Simulation summary

PBEsol run on Ta3Mo3ZnGe in R3, +2.4% uniaxial strain along [0001] finished: average DOS within approximately ±0.2 eV of the Fermi level = 0.821 states/eV per atom
PET-OMAD-S (machine-learned potential) run on MgGeN2 in P3m1 finished: average volume per atom = 12.0 Å³ per atom
PBEsol run on InSc6N7 in R-3m, +4.5% biaxial strain in the (0001) plane, other dimensions held finished: average in-plane stress (tensile positive) = 19.50 GPa
LDA run on Ti4CN3 in C2/m finished: average volume per atom = 9.3 Å³ per atom
PET-MAD-S 1.6 (machine-learned potential) run on NaSrP in P-62m, -0.5% biaxial strain in the (0001) plane finished: strain-induced change in total energy = 0.332 meV atom⁻¹, average in-plane stress (tensile positive) = -0.423 GPa
PBE run on Ge2N2O in Imm2, +1.5% uniaxial strain along [010] finished: hole effective mass (harmonic mean over directions) = 1.357 m0, strain-induced change in total energy = 1.412 meV atom⁻¹, uniaxial stress σ (positive in tension) = 2.189 GPa
LDA run on zinc-blende SiGe finished: polycrystalline P-wave velocity = 6.446 km s⁻¹, transverse elastic wave velocity in the polycrystal = 3.914 km s⁻¹, ΘD (elastic) = 469.8 K
PBEsol run on CoRuSi4 in R-3m, at 10 GPa finished: unit-cell parameter a = 3.679 Å, length of lattice vector c = 19.92 Å, mass density = 5.810 g cm⁻³, mean NN distance = 2.266 Å, minimum first-shell distance around Si = 2.216 Å, largest Si–ligand distance in the first coordination shell = 2.682 Å
PBE run on CrN in P6_3/mmc finished: average DOS within approximately ±0.2 eV of the Fermi level = 0.714 states/eV per atom
PBE run on InGaSb2 in P3m1 finished: average volume per atom = 33.7 Å³ per atom
PBE run on ScAlN2 in R-3m, +2.4% biaxial strain in the (10-10) plane finished: unit-cell parameter a = 3.039 Å, length of lattice vector c = 30.50 Å, mass density = 4.013 g cm⁻³, mean NN distance = 2.118 Å, minimum first-shell distance around Al = 2.061 Å, largest Al–ligand distance in the first coordination shell = 2.170 Å
MEAM (force field) run on w-AlN, +1.5% uniaxial strain along [11-20] finished: average volume per atom = 10.5 Å³ per atom; vs experiment: unstrained AlN (P63mc): volume = 10.43 Å³/atom (diffraction)
PBE run on Cd2SSe in P3m1, -3% biaxial strain in the (0001) plane finished: strain-induced change in total energy = 13.55 meV atom⁻¹, average in-plane stress (tensile positive) = -2.624 GPa
PBEsol run on NbAg in P4/nmm finished: average volume per atom = 17.2 Å³ per atom
PBE run on TiHfSrPbO6 in F-43m, on the lattice of BaSrHfTiO6 (remark: without LO-TO splitting) finished: highest optical phonon frequency at Γ = 786 cm⁻¹
GFN1-xTB (tight binding) run on open-framework Si (Si24) in Cmcm, at 4 GPa finished: hole effective mass (harmonic mean over directions) = 0.442 m0; vs experiment: Si (Fd-3m) at ambient pressure: hole mass = 0.49 m_e (300 K)